First-principles data

Formula, Symmetry, Functional, Remark, Result, lab value
B2 TiBe, -, r2SCAN+rVV10, -, theoretical density 3.78 g/cm³; formation energy with respect to competing phases 26 meV atom⁻¹; crystal binding energy relative to isolated atoms 4.56 eV/atom; density of states at the Fermi level 0.24 per eV per atom, -
Mn3Ir3Ge2B, P-62m, r2SCAN, the magnetic order is undecided, largest atom-resolved magnetic moment 3.34 μ_B; magnetisation μ0M 0.00 T; Fermi-level spin polarization magnitude 0.0 %; energy of the lowest non-ferromagnetic order relative to the ferromagnetic state -3 meV per magnetic atom, -
Co4NiPt, P-6, r2SCAN, -, largest atom-resolved magnetic moment 2.02 μ_B; magnetisation μ0M 1.44 T; Fermi-level spin polarization magnitude 58 %; energy of the lowest non-ferromagnetic order relative to the ferromagnetic state 147 meV per magnetic atom, -
TaOsIrSi, C2/m, r2SCAN, -, magnetic moment 0.00 μ_B/atom, -
LaSbOTe2, R-3m, r2SCAN+rVV10, -, theoretical density 6.37 g/cm³; formation energy with respect to competing phases 83 meV atom⁻¹; crystal binding energy relative to isolated atoms 4.63 eV/atom, -
CrRuCl6, P-62m, r2SCAN+U, the magnetic order is undecided, largest atom-resolved magnetic moment 2.72 μ_B; magnetisation μ0M 0.00 T, -
Cs2K2Ti3F12, C2/m, r2SCAN+U, -, calculated Eg^dir 1.55 eV, -
HBO2, Cc, r2SCAN+rVV10, -, calculated band gap 7.71 eV, -
TiF2, P42/mnm, r2SCAN+U, -, largest atom-resolved magnetic moment 1.39 μ_B; magnetisation μ0M 0.00 T; energy of the lowest non-ferromagnetic order relative to the ferromagnetic state -3.2 meV per magnetic atom, -
CuPtF6, P-1, r2SCAN+rVV10, -, formation energy -1.68 eV/atom, -
KNiIO6, P312, PBE, -, calculated Eg^dir 1.23 eV, -
Li3BiS4, I-42m, HSE06, -, calculated Eg^dir 2.18 eV; theoretical density 3.32 g/cm³; formation energy with respect to competing phases 127 meV atom⁻¹, -
MgThN2, R-3m, r2SCAN, -, cell volume per atom 15.1 Å³ per atom, -
YFe4Al8, I4/mmm, PBE, -, cell volume per atom 14.6 Å³ per atom, -
Ni2FeAl, Fm-3m, r2SCAN, -, theoretical density 7.17 g/cm³; formation energy with respect to competing phases 48 meV atom⁻¹; crystal binding energy relative to isolated atoms 4.74 eV/atom; density of states at the Fermi level 0.96 per eV per atom, -
Cu7S8, R-3m, PBE, -, theoretical density 4.47 g/cm³; formation energy with respect to competing phases 16 meV atom⁻¹; crystal binding energy relative to isolated atoms 3.45 eV/atom; density of states at the Fermi level 0.33 per eV per atom, -
La2NiRuO6, R-3, r2SCAN+U, -, calculated band gap 0.42 eV, -
RbLiBeCl4, Ama2, PBE, -, formation energy -1.78 eV/atom, -
Tl2SbCl5, C2, HSEsol, -, formation energy -0.97 eV/atom, -
cubic CsK2Sb, -, r2SCAN+rVV10, -, theoretical density 3.54 g/cm³; formation energy with respect to competing phases -37 meV atom⁻¹; crystal binding energy relative to isolated atoms 1.95 eV/atom, -
KBF4, P-3m1, r2SCAN+rVV10, -, formation energy -3.21 eV/atom, "KBF4 (Pnma): formation enthalpy -1882 kJ/mol (298.15 K, National Bureau of Standards critical evaluation of thermochemical measurements)"
Cr2ReO6, P-31m, r2SCAN, -, largest atom-resolved magnetic moment 2.31 μ_B; magnetisation μ0M 0.13 T; Fermi-level spin polarization magnitude 100 %; energy of the lowest non-ferromagnetic order relative to the ferromagnetic state -123.1 meV per magnetic atom, "Cr2ReO6 (P42/mnm): ordered moment 1.63 μB (for Cr, 2 K, neutron powder diffraction)"
Rb3NaO2, Ibam, r2SCAN+rVV10, -, formation energy -1.12 eV/atom, -
MgScV2O6, P1, r2SCAN+U, -, magnetic moment 0.30 μ_B/atom, -